PBE predicts that Nb2AsP (Pc) (-2.25% biaxial strain in the (001) plane, other dimensions held) has an E_strain of 25.77 meV atom⁻¹ and a mean in-plane normal stress in the tension-positive convention of -11.11 GPa. PBE+D3(BJ) predicts that HfTaSe₄ (#10) ([010]–[001] shear strain: +2.25%) has a mean nearest-neighbor separation of 2.610 angstrom, a min. Se–1NN distance of 2.604 angstrom and a longest center-to-vertex distance in the Se coordination polyhedron of 2.661 angstrom. LDA gives Mo₄S₇Se (#156) ((0001) biaxial strain, ε∥ = -1.5%, ε⊥ = 0) an electron effective mass m* of 0.54 m₀. PET-MAD-S 1.6 (machine-learned potential) gives NbTiCN (#156) a Hill shear modulus of 133.2 GPa, a VRH-averaged elastic modulus E of 339.4 GPa, an elastic tensor component C11 of 457.5 GPa, an elastic tensor component C12 of 89.13 GPa, an elastic tensor component C13 of 154.5 GPa and an elastic tensor component C33 of 575.7 GPa. In experiments on NbTiCN (alloy, Fm-3m), the Young's modulus is 460 GPa (sound velocity). LDA predicts that SnVAs₂Cl₂ (#10) has a magnetic moment per atom of 0.08 Bohr magnetons per atom. MACE-MPA-0 (machine-learned potential) predicts that B2 TiPd (#221) has an elastic tensor component C11 of 93.58 GPa, an elastic tensor component C12 of 137.7 GPa and an elastic tensor component C44 of 45.04 GPa. PBE+rVV10L predicts that AlCuMn₂ (#47) ([010]–[100] shear strain: +0.75%) has a calculated band gap Eg of 0.00 eV. PET-MAD-S 1.6 (machine-learned potential) gives Ga3Sc2Sb5 (Imm2) a lowest zone-centre optic mode frequency (negative when imaginary) of 17.28 cm^-1. r2SCAN predicts that CrMnBa₂O₆ (#123) (remark: not the ground state; doubtful: it includes the strain energy of another functional's geometry) has a formation energy per atom of -2.52 eV per atom. PBE predicts that wurtzite CdSe (P63mc) (-2% uniaxial strain along [0001]) has an E_strain of 2.064 meV atom⁻¹ and a uniaxial stress (tension positive) of -1.079 GPa. rVV10 predicts that NaYF4 (R-3m) (+1.5% uniaxial strain along [0001]) has a mean atomic volume of 14.2 Å³/atom. PBE predicts that SnSi₃O₈ (#10) ((001)-plane biaxial strain: -1.6%) has an electron effective mass m* of 0.48 m₀. LDA predicts that 15R-zinc(II) sulfide ((0001)-plane biaxial strain: -2%) has a mh* (harmonic average over directions) of 0.377 m₀. Measurements on unstrained ZnS (phase not stated) find a hole mass of 0.58 m_e. optB88-vdW gives zinc-blende SiGe a calculated smallest valence-to-conduction band gap at the same k-point of 1.367 eV. MACE-MPA-0 (machine-learned potential) gives LiNa₂SbO₄ (#187) ((0001)-plane biaxial strain: +0.5%) an E_strain of 0.345 meV atom⁻¹ and a mean in-plane normal stress in the tension-positive convention of 0.806 GPa. PBEsol predicts that lithium metaborate (LiBO₂) (#122) has a mean atomic volume of 7.2 Å³/atom. As measured, LiBO2 (P21/c) has a volume of 9.26 Å³/atom (diffraction). PET-MAD-S 1.6+D3(BJ) (machine-learned potential) gives SnTiS₄ (#164) ((0001)-plane biaxial strain: +2.4%) a mean atomic volume of 21.8 Å³/atom. CHGNet 0.3.0 (machine-learned potential) gives 4H-Si (P63/mmc) (+2% biaxial strain in the (11-20) plane) an E_strain of 5.104 meV atom⁻¹ and a mean in-plane normal stress in the tension-positive convention of 1.688 GPa. PBEsol gives WTaC₂ (#156) (-3.6% axial strain in the [11̄00] direction) a density of states N(E) averaged over approximately EF ± 0.2 eV of 0.629 states/eV per atom and a ⟨vF⟩ of 3.188 10⁵ m/s. RPBE gives ZrTiO4 (P-4m2) (at 4 GPa) (remark: doubtful) a mh* (harmonic average over directions) of 1.173 m₀. CHGNet 0.3.0 (machine-learned potential) predicts that NiPt₂Fe (#65) ((001)-plane biaxial strain: -1%) has an E_strain of 0.918 meV atom⁻¹ and a mean in-plane normal stress in the tension-positive convention of -0.967 GPa. LDA gives MoW₃Se₈ (#44) ((001)-plane biaxial strain: +0.5%) (remark: doubtful) an electron effective mass m* of 0.50 m₀. PBEsol predicts that Ti₂WHfO₈ (#65) (remark: doubtful) has a Hill shear modulus of 98.99 GPa, a VRH-averaged elastic modulus E of 259.3 GPa, a Hill-averaged Poisson ratio of 0.310, an aggregate compressional wave velocity VP of 7.009 km/s, a vt (polycrystal) of 3.680 km/s and an elastic-constant Debye temperature TD of 549.4 K. PBEsol gives SnAl₂BaO₆ (#123) (12 GPa) a calculated band gap Eg of 0.00 eV. WC gives GePSe₃ (#12) a calculated band gap Eg of 0.64 eV. PBEsol predicts that Al₂In₂AsSb₃ (#25) ((100)-plane biaxial strain: +0.8%) has a mean atomic volume of 30.4 Å³/atom. HSE06@PBE predicts that beta-Si3N4 (P63/m) (at 4 GPa) has a calculated smallest valence-to-conduction band gap at the same k-point of 6.029 eV. Measurements on Si3N4 (γ, spinel, Fd-3m) at ambient pressure find a band gap of 5.05 eV (direct). PBEsol predicts that hafnium zirconate (HfZrO₄) (#65) ((001) biaxial strain, ε∥ = +3%, ε⊥ = 0) (remark: without LO-TO splitting) has a highest-frequency Γ mode without LO–TO splitting of 714 cm^-1. r2SCAN gives sodium lanthanum titanate (NaLaTi₂O₆) (#123) a mean atomic volume of 11.7 Å³/atom. LDA predicts that M'-type yttrium orthotantalate (remark: doubtful: it includes the strain energy of another functional's geometry) has a formation energy per atom of -3.68 eV per atom. As measured, it has a formation enthalpy of -2067 kJ/mol (M' monoclinic, powder, 298 K, oxide melt solution calorimetry with literature oxide enthalpies). PBE gives Au₂GeP₂ (#63) a calculated density of 8.670 g/cm³, a mean nearest-neighbor separation of 2.343 angstrom, a cell length a of 3.176 angstrom, a unit-cell edge length b of 11.34 angstrom, a c lattice constant of 11.25 angstrom and a mean Ge-site bond distance (CN = 9) of 3.199 angstrom. PBE+D3(BJ) gives SbVBi₂I₂ (#187) (keeping the SbTaBi₂I₂ lattice) a magnetic moment per atom of 0.37 Bohr magnetons per atom.